First-principles data

When trigonal Ta4MoS8 (P-3m1) is calculated with DFT-LDA (remark: doubtful: it includes the strain energy of another functional's geometry), the formation energy is -1.2 eV atom⁻¹. When monoclinic TaVO5 (Pm) is calculated with GGA-PBE, the formation energy is -2.5 eV atom⁻¹. We ran GGA-PBE on monoclinic ordered PtNiSi0.5Ge1.5 (Pm) and found that its formation energy is -0.4 eV atom⁻¹. When PbRu3O8 (Cmmm) is calculated with DFT-LDA, the formation energy is -1.4 eV atom⁻¹. We ran SCAN on tetragonal ScNbO4 (P-4m2) and found that its formation energy is -3.3 eV atom⁻¹. We ran GGA-PBEsol on monoclinic GaB4P5 (Cm) and found that its formation energy is -0.3 eV atom⁻¹. We ran GGA-PBEsol on Heusler Co2MnSi (Fm-3m) and found that its formation energy is -0.5 eV atom⁻¹. When it is measured, the formation enthalpy is -169.6 kJ/mol (powder, 298 K, high-temperature direct synthesis calorimetry). When InGaS2 (P63mc) is calculated with PBE+D3 (remark: doubtful: it includes the strain energy of another functional's geometry), the formation energy is -0.6 eV atom⁻¹. When chalcopyrite LiInS2 is calculated with SCAN (remark: doubtful: it includes the strain energy of another functional's geometry), the formation energy is -1.1 eV atom⁻¹. When cubic ScPd5 (F-43m) is calculated with GGA-PBE, the formation energy is -0.4 eV atom⁻¹. When trigonal LaNdO3 (P3m1) is calculated with GGA-PBEsol, the formation energy is -3.4 eV atom⁻¹. When monoclinic ZnSc2Se2Te2 (C2) is calculated with GGA-PBEsol, the formation energy is -0.9 eV atom⁻¹. When orthorhombic TiCoIr (Imma) is calculated with SevenNet-l3i5 (machine-learned potential), the formation energy is -0.5 eV atom⁻¹. When monoclinic LaScTa2O8 (Cm) is calculated with GGA-PBE, the formation energy is -3.1 eV atom⁻¹. We ran GGA-PBEsol on monoclinic ordered PbS0.25Te0.75 (Pm) and found that its formation energy is -0.4 eV atom⁻¹. We ran optB88-vdW on monoclinic ordered CdS0.125Se0.375Te0.5 (C2/m) and found that its formation energy is -0.4 eV atom⁻¹. We ran GGA-PBE on hexagonal Co5Cu3 (P-6m2) and found that its formation energy is 0.0 eV atom⁻¹. We ran PBE+D3(BJ) on hexagonal ordered Mo0.5W0.5PCl (P-6m2) and found that its formation energy is -0.1 eV atom⁻¹. We ran GGA-PBEsol on delta′-NbN (P63/mmc) (started as NiAs type) and found that its formation energy is -1.4 eV atom⁻¹. Experiment gives NbN (phase not stated) a formation enthalpy of -56.2 kcal/mol (298 K). When tetragonal CoPtFe (I4mm) is calculated with GGA-PBEsol (remark: doubtful: it includes the strain energy of another functional's geometry), the formation energy is 0.0 eV atom⁻¹. We ran GGA-PBEsol on YBi2 (Cmcm) and found that its formation energy is -0.6 eV atom⁻¹. When ScTaTi4 (F-43m) is calculated with GGA-PBE, the formation energy is 0.3 eV atom⁻¹. We ran PET-OMat-S (machine-learned potential) on orthorhombic SnCdSeTe (Pmm2) and found that its formation energy is -0.3 eV atom⁻¹. We ran GGA-PBE on cubic Ta2MoLi (Fm-3m) and found that its formation energy is 0.2 eV atom⁻¹.